DFT results

Crystal & Space group & Case & Theory & Remark & Result & lab value \\
\hline
trirutile ZnTa₂O₆ & - & ε_biax = +0.5% in the (100) plane & DFT (PBEsol) & - & volume 11.5 Å³ per atom & unstrained ZnTa2O6 (Pbcn): volume 11.32 Å³/atom (diffraction) \\
Co₃Ni₂Cu₂ & No. 12 & - & r2SCAN meta-GGA & - & formation energy 0.06 eV per atom & - \\
ScPd₂Sb & No. 194 & - & r2SCAN+SOC & - & volume 18.6 Å³ per atom & - \\
CaAl₂Bi₂ & No. 194 & keeping the CaIn₂Bi₂ lattice & r2SCAN+rVV10 & - & theoretical band gap 0.00 eV & - \\
ZnCu₄In & No. 216 & - & PET-OMat-S (machine-learned potential) & without LO-TO splitting & highest zone-center phonon 322 cm⁻¹ & - \\
Mg₅SnS₄Te₂ & No. 156 & - & r2SCAN meta-GGA & - & volume 27.7 Å³ per atom & - \\
MoO₃-II & No. 11 & - & r2SCAN+rVV10 & doubtful: two programs disagree under rev-vdW-DF2 & electron effective mass 1.07 electron masses & - \\
Ag₅Al₆ & No. 71 & - & DFT (PBEsol) & without LO-TO splitting & highest zone-center phonon 284 cm⁻¹ & - \\
CoCu & No. 156 & at p = 2 GPa & MACE-MPA-0 (machine-learned potential) & - & volume 11.3 Å³ per atom & - \\
Cd₂Sn₂SiO₈ & No. 12 & at p = 5 GPa & r2SCAN meta-GGA & - & lattice constant a 12.59 Å; lattice constant b 3.089 Å; lattice constant c 9.924 Å; density 6.417 g/cm³; mean distance to the nearest neighbour 1.935 Å; shortest distance from Sn to its first shell of neighbours 1.956 Å & - \\
PtCo3Ga4 & R3 & no spin & SOGGA & doubtful: it includes the strain energy of another functional's geometry & energy relative to the ferromagnetic start -11.80 meV per Co atom & - \\
Pd₃Cu₇ & No. 12 & -2.4% uniaxial deformation along [001] & MEAM (force field) & - & volume 12.1 Å³ per atom & - \\